DFT results

| compound | space group | case | theory | remark | result | measured |
|---|---|---|---|---|---|---|
| MgCu | Cmcm, no. 63 | - | MS0 | - | E_f -0.08 eV/atom | - |
| ZrGa₂Al | I4̄m2, no. 119 | - | HSE06 hybrid DFT | without LO-TO splitting | highest-frequency Γ mode without LO–TO splitting 279 cm-1 | - |
| AlRuAs | P4/nmm | - | HSEsol | - | bulk modulus B_0 163 GPa | - |
| Zn2TiGeO6 | R3 | - | BEEF-vdW | - | polycrystalline longitudinal elastic wave velocity v_l 7.117 km/s; transverse wave speed c_T in a polycrystalline solid 3.871 km/s; θ_D from elastic constants 589.9 K | - |
| CsAcSeTe | R3m, no. 160 | -2.4% uniaxial strain along [0001], other dimensions held | DSH | - | calculated band gap 3.35 eV | - |
| HfCo₂Al | I4/mmm, no. 139 | - | MACE-MPA-0 (machine-learned potential) | - | cell volume per atom 13.5 Å³ per atom | - |
| LiScAuAl | F4̄3m, no. 216 | - | DFT-LDA | - | lowest zone-center optical phonon frequency (negative if imaginary) 182.8 cm-1; signed birefringence (n_ε − n_ω) 0.000 | - |
| CsKS | R-3m | - | r2SCAN meta-GGA | - | lowest zone-center optical phonon frequency (negative if imaginary) 47.35 cm-1; mean high-frequency relative permittivity 3.132; direction-averaged n(0) 1.770; signed birefringence (n_ε − n_ω) -0.022 | - |
| PtSb₂ | Fm3̄m, no. 225 | - | MACE-MPA-0 (machine-learned potential) | - | cell volume per atom 24.6 Å³ per atom | PtSb2 (Pa-3): volume = 22.28 Å³/atom (diffraction) |
| MgZnHgO₃ | P2/m, no. 10 | - | GAM | - | highest phonon frequency at q = 0 for the cell used in the calculation 610.5 cm-1 | - |
| Ga3AlN3Sb | Amm2 | - | DFT (PBEsol) | - | E_f -0.14 eV/atom | - |
| TaPtZn₂ | P4mm, no. 99 | - | DFT (PBEsol) | - | bulk modulus B_0 166 GPa | - |
| Ba₈P₄SO | C2/m, no. 12 | - | r²SCAN+D3(BJ)-ATM | doubtful | directionally averaged hole effective mass (harmonic mean) 0.812 mₑ | - |
| rock-salt BaO | Fm-3m | - | DFT (PBEsol) | - | bulk modulus B_0 78 GPa | bulk modulus = 66.2 GPa (6-coordinated) |
| SnO2 | P3221 | - | r²SCAN+D3(BJ)-ATM | - | static ε_r 8.0 | SnO2 (cassiterite, P42/mnm): static permittivity = 14 (natural mineral, dielectric-liquid separation method) |
| MgZnHfTiN₄ | P2/m, no. 10 | +2.4% biaxial strain in the (001) plane, other dimensions held | r2SCAN meta-GGA | - | lowest zone-center optical phonon frequency (negative if imaginary) -248.9 cm-1 | - |